{"formula": "Ge6SSe4Te", "sg": "P3m1", "xc": "r2SCAN", "lattice constant a [Å]": 3.940, "cell parameter along the c axis [Å]": 21.35, "density ρ [g/cm^3]": 5.274, "nearest-neighbor distance averaged over all atoms [Å]": 2.639}
{"formula": "full-Heusler MnCo2Al", "xc": "mBEEF", "spin polarisation near the Fermi level [%]": 30.59, "maximum local spin moment [Bohr magnetons]": 2.963}
{"formula": "tetragonal Ba2CoCuN", "sg": "P4/mmm, #123", "xc": "PBEsol", "D(E) averaged from about 0.2 eV below to about 0.2 eV above E_F [states/eV per atom]": 0.461}
{"formula": "trigonal Hf2NiCu3AlGa", "sg": "P3m1, #156", "case": "+2.25% biaxial strain parallel to (0001)", "xc": "r2SCAN", "strain perpendicular to the (0001) plane [%]": -1.309}
{"formula": "hexagonal Ni3AuIn2", "sg": "P6/mmm, #191", "case": "-1.6% biaxial strain parallel to (0001)", "xc": "PET-OMat-S (machine-learned potential)", "cell volume per atom [Å3/atom]": 16.8}
{"formula": "orthorhombic TiCoPtAl", "sg": "Pmma, #51", "case": "uniaxial strain ∥ [010]: -0.75%", "xc": "SevenNet-0 (machine-learned potential)", "E(ε) − E(0) [meV per atom]": 0.229, "longitudinal stress in uniaxial tension (+) or compression (−) [GPa]": -0.690}
{"formula": "tetragonal FePdPt2Ni4", "sg": "P-4m2, #115", "case": "at 12 gigapascals", "xc": "PBEsol", "relative volume change [%]": -4.547}
{"formula": "Y2AlSi", "sg": "Amm2", "xc": "r2SCAN", "D(E) averaged from about 0.2 eV below to about 0.2 eV above E_F [states/eV per atom]": 0.615, "mean Fermi speed [10⁵ m/s]": 3.387, "G_Hill [GPa]": 56.86, "Hill-averaged Young's modulus [GPa]": 137.6, "ν_H": 0.210, "polycrystalline longitudinal sound velocity [km s⁻¹]": 6.133}
{"formula": "orthorhombic MgNiO2", "sg": "Pmmm, #47", "xc": "HSE06", "theoretical energy band gap [eV]": 4.73}
{"formula": "monoclinic W3SSe5", "sg": "Cm, #8", "xc": "r2SCAN+D3(BJ)", "m_h* (harmonic average over directions) [m_0]": 0.792}
{"formula": "orthorhombic HfAu5", "sg": "Cmmm, #65", "case": "constrained to the HfRh5 lattice", "xc": "HSEsol", "D(E) averaged from about 0.2 eV below to about 0.2 eV above E_F [states/eV per atom]": 0.351}
{"formula": "tetragonal Ba2CuInO3S", "sg": "P4/nmm, #129", "case": "[110]–[001] shear strain: +4.5%", "xc": "PBEsol", "remark": "doubtful: the cells may differ in a second way, such as a distortion that only some of them made, so their differences needn't come from the stated change", "theoretical energy band gap [eV]": 0.54}
{"formula": "anti-CdCl2-type Cs2O", "sg": "R-3m, #166", "case": "-1.5% biaxial strain parallel to (0001)", "xc": "PBEsol", "remark": "doubtful", "cell parameter along the c axis [Å]": 21.01, "strain perpendicular to the (0001) plane [%]": 1.713, "expt.": "unstrained Cs2O (anti-CdCl2 type, R-3m): a = 4.25, c = 18.967 Å"}
{"formula": "LN-type ZnSnO3", "xc": "HSE06", "cell volume per atom [Å3/atom]": 11.3}
{"formula": "orthorhombic Ti4CN3", "sg": "Cmmm, #65", "xc": "revTPSS", "remark": "doubtful: it includes the strain energy of another functional's geometry", "formation enthalpy [eV atom⁻¹]": -1.65}
{"formula": "trigonal In2Sb4N3P3", "sg": "P3m1, #156", "xc": "rVV10", "cell volume per atom [Å3/atom]": 23.1}
{"formula": "tetragonal Ti4VSn3", "sg": "I4/mmm, #139", "xc": "optB88-vdW", "magnetization M [Bohr magnetons per atom]": 0.03}
{"formula": "orthorhombic NaTlO", "sg": "Pmmn, #59", "xc": "MACE-MPA-0 (machine-learned potential)", "remark": "doubtful: it relaxed to a cell whose proportions differ from the given one's by over 8%", "formation enthalpy [eV atom⁻¹]": -1.06}
{"formula": "cubic Mn4N", "sg": "Pm-3m, #221", "xc": "MS-PBEl", "remark": "doubtful", "cell volume per atom [Å3/atom]": 12.3, "expt.": "volume 11.57 Å³/atom (diffraction)"}
{"formula": "tetragonal Hf2FeMg", "sg": "P4/mmm, #123", "xc": "LDA", "remark": "doubtful", "mean Fermi speed [10⁵ m/s]": 2.709}
{"formula": "Ta2NbRe4", "sg": "C2/m", "xc": "HSE12s", "theoretical energy band gap [eV]": 0.00}
{"formula": "cubic Pb2HfZrO6", "sg": "Fm-3m, #225", "xc": "PBEsol", "cell volume per atom [Å3/atom]": 14.1}
{"formula": "Si4AsN3O2", "sg": "P1", "case": "P1 order with 46% unlike pairs", "xc": "PBEsol", "E − E(P1 order, 54% unlike pairs) [meV per atom]": 0.000}
{"formula": "orthorhombic CoPtNi2Si5", "sg": "Imm2, #44", "case": "+3% biaxial strain parallel to (001)", "xc": "r2SCAN", "first-shell Pt bond distance (max.) [Å]": 2.756, "strain perpendicular to the (001) plane [%]": -3.902}
{"formula": "monoclinic Bi2AsS2", "sg": "C2/m, #12", "xc": "MACE-MPA-0 (machine-learned potential)", "formation enthalpy [eV atom⁻¹]": -0.23}
{"formula": "tetragonal Cd4SSe2Te", "sg": "P4/mmm, #123", "xc": "r2SCAN", "cell volume per atom [Å3/atom]": 23.8}
{"formula": "monoclinic Zn2SeTe", "sg": "Cm, #8", "case": "constrained to the Mn2SeTe lattice", "xc": "PBEsol", "average electron effective mass [m_0]": 0.08}
{"formula": "monoclinic PdSnSe4", "sg": "C2/m, #12", "case": "starting from the P-1 structure", "xc": "LDA", "theoretical energy band gap [eV]": 0.00}
{"formula": "Ta7Mo", "sg": "Pmmm", "xc": "r2SCAN", "theoretical energy band gap [eV]": 0.00}
{"formula": "cubic perovskite BaNbO3", "sg": "Pm-3m, #221", "xc": "PBEsol+DMFT", "largest persistent d-electron local moment in the paramagnet [Bohr magnetons]": 0.209, "largest instantaneous d-shell moment m_inst [Bohr magnetons]": 1.488, "quasiparticle mass enhancement": 1.252}
{"formula": "orthorhombic Ga6AlPSb6", "sg": "Imm2, #44", "case": "-1% biaxial strain parallel to (001)", "xc": "B3LYP+SOC", "theoretical minimum vertical band gap [eV]": 0.993}
{"formula": "orthorhombic C2Cl4N3P", "sg": "Cmcm, #63", "xc": "LDA", "remark": "doubtful", "m_h* (harmonic average over directions) [m_0]": 2.317}